DFT results

Crystal & Space group & System & Method & Result & experiment \\
\hline
AgIn(CO3)2 & R-3 & (0001) facet & r2SCAN+rVV10 & surface energy σ 0.56 J/m2 & - \\
NaCuAl2S4 & Pc & - & HSE06 & calculated minimum direct band gap 3.58 eV & - \\
Nd2Te3O12 & P-3m1 & - & r2SCAN & calculated density 5.09 g cm⁻³; E_compound − E_competing phases 13 meV atom⁻¹ & - \\
Ni3Sn-type La3Al & - & dilute solid solution of calcium & r2SCAN & heat of solution of calcium on the aluminum sublattice 0.85 eV; enthalpy of solution of Ca substituting for Al at the solubility limit 0.85 eV; Ca_Al defect relaxation volume ΔV_rel 25.8 Å^3 & - \\
BaTa4O11 & P6322 & - & r2SCAN & calculated density 8.00 g cm⁻³; E_compound − E_competing phases 12 meV atom⁻¹; E_coh 7.26 eV/atom & - \\
AgBiI4 & P2/c & (010) surface & r2SCAN+D4 & surface energy σ 0.17 J/m2 & - \\
Na2Mo3O10 & C2/c & - & HSE06 & calculated minimum direct band gap 4.67 eV & - \\
Li2LuSiN3 & C2/m & - & r2SCAN & calculated density 5.57 g cm⁻³; E_compound − E_competing phases 180 meV atom⁻¹; E_coh 5.00 eV/atom & - \\
BiGaHfSnO8 & Imm2 & - & r2SCAN & formation enthalpy -2.06 eV/atom & - \\
SnWO4 & P213 & - & r2SCAN & calculated density 6.10 g cm⁻³; E_compound − E_competing phases 28 meV atom⁻¹; E_coh 5.76 eV/atom & - \\
Ca4ThGe3 & P-31m & - & r2SCAN & mean atomic volume 28.3 Å³/atom & - \\
KIr2B2 & I4/mmm & - & r2SCAN+rVV10 & shear modulus 46 GPa; Young's modulus of elasticity 116 GPa & - \\
LuCdAsSe & P6_3mc & - & r2SCAN+rVV10 & calculated density 7.21 g cm⁻³; E_compound − E_competing phases 33 meV atom⁻¹; E_coh 4.11 eV/atom & - \\
BaNi2V2O8 & R-3 & (0001) surface & r2SCAN+U & surface energy σ 0.58 J/m2 & - \\
CsCuTeS7 & P-1 & - & r2SCAN+rVV10 & calculated density 3.21 g cm⁻³; E_compound − E_competing phases 83 meV atom⁻¹; E_coh 3.14 eV/atom & - \\
Ba3V2O8 & R-3m & - & DD-r2SCANH with spin-orbit coupling & calculated VBM–CBM gap 6.65 eV & band gap 3.8 eV (powder, diffuse reflectance) \\
K2Au3Si4O8 & P6/mmm & element: O, hole: whole & r2SCAN, with a whole hole & energy of the first inflection in the oxygen K-edge XANES in the full core-hole (FCH) approximation 535.1 eV; energy of the first absorption maximum at the oxygen K edge in the full-core-hole (FCH) approximation 538.9 eV; absorption cross-section at the first O K-edge peak with a full core hole 1.790 Mb; photon energy of the most intense O 1s NEXAFS resonance with a full core hole 538.9 eV & - \\
Y5Si4 & Pnma & - & LDA & shear modulus 45 GPa; Young's modulus of elasticity 114 GPa & - \\
InAlO2 & R-3m & (0001) surface & r2SCAN+rVV10 & workfunction 3.93 eV & - \\
chalcopyrite AgGaS2 & I-42d & (110) facet & r2SCAN+rVV10 & IE (semilocal DFT) 6.06 eV; electron affinity (semilocal DFT) 4.42 eV & - \\
NaMgSbO4 & Pbcn & - & r2SCAN & shear modulus 68 GPa; Young's modulus of elasticity 171 GPa & - \\
BiRhO3 & Cmcm & (010) facet & r2SCAN & surface energy σ 0.92 J/m2 & - \\
BaFeO4 & Pnma & compare: mixture & RPBE against the same mixture relaxed again & RPBE energy relative to the mixture of competing phases -165 meV atom⁻¹ & - \\
NdAsO4 & P21/c & - & r2SCAN & calculated density 5.89 g cm⁻³; E_compound − E_competing phases 9 meV atom⁻¹ & - \\